At the Boltzmann equation in PET-MAD, on a structure that the potential relaxed and DFT didn't level, Nowotny–Juza LiCdAs (temperature: 300, grain: 50) shows a share of the lattice thermal conductivity that is tunnelling between modes at 300 K by the Boltzmann equation in a learned potential of 1 %, a share of the heat-carrying phonons' scattering that is by four-phonon collisions at 300 K by the Boltzmann equation in a learned potential of 22 %, a free path beyond which half of the heat is carried at 300 K by the Boltzmann equation in a learned potential of 139.7 nm, a lattice thermal conductivity along a at 300 K by the Boltzmann equation in a learned potential of 6.58 W/(m K), a lattice thermal conductivity along b at 300 K by the Boltzmann equation in a learned potential of 6.58 W/(m K) and a lattice thermal conductivity along c at 300 K by the Boltzmann equation in a learned potential of 6.58 W/(m K).
At the r2SCAN+rVV10 level, K₃Ag₃P₂ (space group #166) shows a volume of 25.7 Å³ per atom.
According to r²SCAN, MgZnAl (space group #38) has a width of the hyperbolic range of photon energy of 0.00 eV, a chroma C* of 1, a lightness L* of 93, a redness a* of -1, a yellowness b* of 0.00 and a least plasma energy over polarisations of 4.81 eV.
At the r2SCAN with independent particles and r2SCAN's gap level, Ba₃Zn₂As₂O₂ (space group #12) shows an electronic permittivity by independent particles of 8.20 and a spread of the onset of absorption between polarisations of 0.81 eV.
According to GGA-PBEsol, Lu₂NiRu (space group #225) has a density of 12.13 g/cm³ and a states at Fermi level of 0.49 per eV per atom.
According to GGA-PBEsol, α-ThSi2-type calcium disilicide has a logarithmic mean energy of the phonons that couple of 18.8 meV, a London penetration depth without defects of 57 nm, a coherence length without defects of 1377 nm and a product of λ and the phonons' mean square energy of 257 meV².
According to r²SCAN, LiPtAs (space group #216) has a least plasma energy over polarisations of 7.09 eV, a share of sunlight that a flat surface absorbs of 25 %, a plasmonic quality −ε1/ε2 at 633 nm of 2.83, a reflectance at 633 nm of 83 %, a transmittance of daylight through a film 10 nm thick of 59 % and a contrast of the reflectance between polarisations at 633 nm of 0 points.
At the r2SCAN+rVV10 level, rock-salt yttrium monotelluride (space group #225) shows a volume of 28.9 Å³ per atom. Measurements on it find a volume of 28.57 Å³/atom (diffraction).
At the r2SCAN+rVV10 level, SrS₇O₂₂ (space group #1) shows a static dielectric constant of 5.2.
According to r2SCAN+rVV10, BiGeNbO6 (space group P312) has a density of 6.90 g/cm³ and a cohesive energy of 5.52 eV/atom.
According to r²SCAN, TbRhH₂ (space group #225) (remark: 4f moments left out; the magnetic order is undecided) has a largest atomic moment of 0.21 μB, a magnetisation of 0.07 T, a size of the spin polarisation at Fermi level of 6 % and a lead of parallel spins over the best other order of 3.7 meV per magnetic atom.
According to r2SCAN+rVV10, Pd₅TlSe (space group #123) has a magnetic moment of 0.00 μB per atom.
According to r²SCAN, Li₄BaCaPt₄ (space group #123) has a density of 8.44 g/cm³, an energy above competing phases of 39 meV/atom, a cohesive energy of 4.00 eV/atom and a states at Fermi level of 0.28 per eV per atom.
According to GGA-PBE, Li₂IrAl (space group #216) has a volume of 13.4 Å³ per atom.
According to r²SCAN, Sr₂AgBiS₄ (space group #65) has a magnetic moment of 0.00 μB per atom.
According to DD-r2SCANH with spin-orbit coupling, MgIn₂Si₂O₈ (space group #14) has an excess of the least direct gap over the band gap by DD-r2SCANH of 0.00 eV.